Calculated properties

Crystal	Space group	Case	experiment	Theory	Remark	Result
cesium manganese cadmium bromide Cs2MnCdBr6	P-3m1	1/1 superlattice	-	LDA+U	-	Voigt–Reuss–Hill shear modulus 5.76 GPa; Young's modulus E in the Hill approximation 15.81 GPa; highest phonon frequency at q = 0 for the cell used in the calculation 212.6 cm^-1; max. atomic spin moment ms 4.605 μB; Poisson's ratio (Voigt–Reuss–Hill average) 0.372
tetragonal lead titanate	-	-	-	mBEEF	-	median of the optical transition energies 6.729 eV
TaFe2Ni2Zn intermetallic	Imm2	1/1 superlattice	-	HSE06 hybrid DFT	doubtful: it includes the strain energy of another functional's geometry	ΔEf 0.0 eV atom⁻¹
Nb4FeCu intermetallic	P4/mbm	2/2 superlattice	-	r2SCAN meta-GGA	-	electronic density of states near the Fermi level (within about 0.4 eV) 1.069 states/eV per atom
indium boride InB2	P6/mmm	-	-	DFT (PBEsol)	-	bulk elastic modulus 124 GPa
Cr2Ru2Fe2InGa	P-4m2	1 + 1 superlattice	-	SevenNet-0 (machine-learned potential)	-	mean atomic volume 14 A^3/atom
Rh2AlGa	Fm-3m	1 + 1 superlattice	-	HSEsol	-	computed VBM–CBM gap 0.0 eV
ordered Ir2Si0.5Ge0.5	P21/c	2/2 superlattice	-	r2SCAN meta-GGA	-	crystal density 17.28 g/cm³; ⟨dNN⟩ 2.448 Å; a-axis lattice constant 8.072 Å; b-axis length 7.746 Å; unit cell dimension c 5.344 Å; angle β between the conventional lattice vectors a and c 90.00 degrees
niobium ruthenium oxide NbRuO4	Pmn21	2/2 superlattice	-	DFT-LDA	-	electronic density of states near the Fermi level (within about 0.4 eV) 0.457 states/eV per atom
C1 Cr1 Hf1 N1	Pmma	2/2 superlattice	-	HSEsol	-	max. atomic spin moment ms 2.573 μB
CaSn2S3	P-3m1	-	-	DFT (PBEsol)	-	hole eff. mass (directional harmonic avg.) 0.178 m0; Voigt–Reuss–Hill shear modulus 33.63 GPa; Young's modulus E in the Hill approximation 85.31 GPa; stiffness matrix element C11 101.6 GPa; stiffness matrix element C12 33.14 GPa; stiffness matrix element C13 47.40 GPa
PtTe	P63/mmc	-	volume 19.93 Å³/atom (diffraction)	SevenNet-l3i5 (machine-learned potential)	-	mean atomic volume 22 A^3/atom
Fe6AlGa	Pmmn	2 + 2 superlattice	-	TASK	-	electronic density of states near the Fermi level (within about 0.4 eV) 0.672 states/eV per atom; spin polarization P close to the Fermi level -57.01 %; max. atomic spin moment ms 2.664 μB
iron cobalt aluminum silicide Fe2Co2Al3Si	P4mm	2/2 superlattice	-	MACE-MPA-0 (machine-learned potential)	-	mean atomic volume 11 A^3/atom
magnesium manganese tungsten oxide MgMnW2O8	P2	1/1 superlattice	-	PBEsol+DMFT	not the ground state	largest screened d-shell local moment in the paramagnetic phase 4.796 μB; instantaneous d-shell moment (maximum over sites) 4.818 μB
gold gallium selenide Au3GaSe4	I-42m	-	-	DFT (PBEsol)	-	ΔEf -0.1 eV atom⁻¹